Calculated properties

When AlGaP2 in P-4m2 (1 + 1 superlattice) is calculated with PBEsol, the mean atomic volume is 20.3 Å3/atom.
When CdMg3Se2S2 in Cm, No. 8 (1/1 superlattice) is calculated with r2SCAN, the mean atomic volume is 25.0 Å3/atom.
When elemental ruthenium is calculated with PW91, the mean atomic volume is 13.8 Å3/atom. In the lab, Ru (P63/mmc) shows a volume of 13.55 Å³/atom (diffraction).
We ran PET-MAD-S 1.6 (machine-learned potential) on Hf2MoWN4 in P-6m2, No. 187 (2/2 superlattice) and found that its mean atomic volume is 10.6 Å3/atom.
We ran r2SCAN on PdNiZn2 in Pmmm, No. 47 and found that its mean atomic volume is 12.8 Å3/atom.
When Pt3PdSi2Ge2 in P1, No. 1 (2/2 superlattice) is calculated with PET-OMat-S (machine-learned potential), the mean atomic volume is 16.0 Å3/atom.
When Ti2TaNbSi2Ge2 in Pmm2, No. 25 (1/1 superlattice) is calculated with PET-OMat-S (machine-learned potential), the mean atomic volume is 16.1 Å3/atom.
When Zr3Nb3Hg2 in R32, No. 155 (1/1 superlattice) is calculated with SevenNet-0 (machine-learned potential), the mean atomic volume is 20.4 Å3/atom.
We ran LDA on Zr3Hg in Pm-3n and found that its mean atomic volume is 20.4 Å3/atom. In the lab, Zr3Hg (Pm-3n) shows a volume of 21.48 Å³/atom (diffraction).
When ZrNbC2 in P4/mmm, No. 123 is calculated with PBE, the mean atomic volume is 12.1 Å3/atom.
When TiWAl2Co2 in Imm2, No. 44 (1/1 superlattice) is calculated with EAM (force field) (remark: doubtful: it relaxed to a cell whose proportions differ from the given one's by over 8%), the mean atomic volume is 14.7 Å3/atom.
We ran PBEsol on MoAlN2 in P3m1, No. 156 and found that its mean atomic volume is 11.1 Å3/atom.